Computed values

crystal & symmetry & case & theory & result & experiment \\
\hline
manganese disulfide (MnS$_{2}$) & Pnnm, orthorhombic & -1.5% uniaxial strain along [100] & DFT (PBE) & theoretical bandgap energy 0.00 eV & unstrained MnS2 (Pa-3): band gap 2.0 eV (approximate value quoted from Zhou et al.) \\
vanadium pentasulfide (V$_{2}$S$_{5}$) & Cmmm, orthorhombic & at 1.5 GPa & DFT (r2SCAN) & magnetic moment per atom 0.04 Bohr magnetons per atom & - \\